DFT-HSE06 predicts that AlN (aluminum nitride) [Fm-3m, no. 225] has a calculated smallest direct gap of 7.203 eV. In the lab, AlN (F-43m) shows a smallest direct gap of 5.93 eV (film, spectroscopic ellipsometry).

DFT-r2SCAN predicts that LaYO3 (lanthanum yttrium oxide) [P-3m1, no. 164] ((10-10) biaxial strain, ε∥ = +1%, ε⊥ = 0) (remark: without LO-TO splitting) has a highest zone-center phonon frequency of 543 cm-1.

HSE06@PBE gives Pb3SeO6 [Cmcm, no. 63] (at 1.5 gigapascals) a calculated band gap of 3.09 eV.

DFT (LDA) gives Ta2LiKO6 [R3, no. 146] ((0001) in-plane biaxial strain of -0.75%) a calculated band gap of 2.84 eV.

DFT (LDA) gives Al2CuPt [P2/m, no. 10] a volume of 13.6 Å³/atom.

DFT-PBE predicts that CoTi [P4/nmm, no. 129] has a net magnetic moment of 0.53 μB/atom.

DFT-PBE predicts that CdPbTe2 [P4/mmm, no. 123] (at 1.5 gigapascals) has a density of states within about 0.2 eV of the Fermi level of 0.227 states/eV per atom and a mean Fermi velocity of 5.187 10⁵ m/s.

PET-OMAD-S (machine-learned potential) predicts that trigonal tellurium (ε = -2.25% along [11-20], all other strain components zero) has a lowest optical phonon at the zone centre (negative if imaginary) of 62.60 cm⁻¹.

DFT (LDA) predicts that Pt2IrAg [C2/m] has a density of states within about 0.2 eV of the Fermi level of 1.357 states/eV per atom and a mean Fermi velocity of 2.754 10⁵ m/s.

MACE-MPA-0 (machine-learned potential) gives Sr2TiRuO6 [I4/m] an elastic constant C11 of 236.1 GPa, an elastic constant C12 of 107.1 GPa, an elastic constant C13 of 117.5 GPa, an elastic constant C33 of 257.6 GPa and an elastic constant C44 of -97.97 GPa.

WC gives LaBiO3 [Pmm2, no. 25] a mean electron effective mass of 0.38 m_e.

PBE+D3(BJ) predicts that SnS2 (tin(IV) sulfide) [Imma, no. 74] has an energy relative to the I4/m structure of 66.14 meV/atom.

HSEsol predicts that CuInO2 (copper indium oxide) [R3m, no. 160] (in the CuGaO2 lattice) has a calculated band gap of 0.00 eV.

DFT-PBEsol gives In6ScLa [P4/mmm, no. 123] ((001) in-plane biaxial strain of +1.2%) a strain normal to the (001) plane of -0.878 %.

PET-OMAD-S (machine-learned potential) predicts that ReCrO6 [P4mm, no. 99] has a lowest optical phonon at the zone centre (negative if imaginary) of -69.05 cm⁻¹.

PET-MAD-S 1.6+D3(BJ) (machine-learned potential) predicts that HgMg3S2Se2 [Pmm2] (remark: without LO-TO splitting) has a highest zone-center phonon frequency of 370 cm-1.

PET-OMat-S (machine-learned potential) predicts that RhMnLiO4 [Imma, no. 74] (ε = +2% along [100], all other strain components zero) has an energy relative to the unstrained cell of 2.621 meV/atom and a uniaxial stress, positive in tension of 3.802 GPa.

DFT-PBEsol gives a sheet of CoBr2 (+3% biaxial strain in its plane) a net magnetic moment of 1.00 μB/atom.

DFT (LDA) predicts that Mg2Br3I [P-6m2, no. 187] has a volume of 31.2 Å³/atom.

BLYP predicts that HfNb2V3N6 [P3m1] (+2% uniaxial strain along [11-20]) has a density of states within about 0.4 eV of the Fermi level of 0.412 states/eV per atom.

DFT-PBE predicts that Pd8PI [P-4, no. 81] has a volume of 16.6 Å³/atom.

BLYP gives AgLi2F3 [C2/m, no. 12] (remark: doubtful: it relaxed to a cell whose proportions differ from the given one's by over 8%) a hole mass (harmonic mean over directions) of 3.106 m_e.

DFT-PBE gives GeHfO4 [P21, no. 4] a volume of 25.6 Å³/atom. Experiment gives GeHfO4 (I41/a) a volume of 10.34 Å³/atom (diffraction).

DFT-PBEsol gives InSn [Fd-3m, no. 227] a density of 7.529 g/cm³, a mean distance to the nearest neighbour of 3.315 Å and a lattice constant a of 9.375 Å.

DFT-PBE predicts that rutile ZnF2 [P42/mnm] (remark: doubtful) has a hole mass (harmonic mean over directions) of 3.348 m_e.

optB86b-vdW predicts that MgB2H8 [P42nm] (+1% biaxial strain in the (100) plane, other dimensions held) has a mean electron effective mass of 0.63 m_e.

TPSS gives VHf2CN2 [P3m1, no. 156] (in the Hf2ZrCN2 lattice) a calculated band gap of 0.00 eV.

revPBE predicts that beta-Ge3N4 [P63/m] has a formation energy of 0.09 eV/atom. Measurements on Ge3N4 (phase not stated) find a formation enthalpy of -15.1 kcal/mol (298 K).

HSE06@PBE predicts that a 2D sheet of InSbSTe2 (remark: doubtful) has an ionization energy of 4.79 eV.

DFT-PBE gives AgAl [P-6m2] (+0.8% uniaxial strain along [0001]) a volume of 17.0 Å³/atom. When unstrained AgAl (R-3m) is measured, the volume is 17.18 Å³/atom (diffraction).

PET-MAD-S 1.6 (machine-learned potential) predicts that Al3As2Sb [P2/m, no. 10] has a shear modulus (Hill average) of 39.29 GPa, a Young's modulus (Hill average) of 100.8 GPa, a Poisson's ratio (Hill average) of 0.282, a longitudinal speed of sound in a polycrystal of 5.165 km/s, a transverse speed of sound in a polycrystal of 2.845 km/s and an elastic Debye temperature of 347.2 K.

MACE-MPA-0+D3(BJ) (machine-learned potential) gives MgSnZn2O4 [P-42m] (at 4 GPa) a lowest optical phonon at the zone centre (negative if imaginary) of 58.07 cm⁻¹.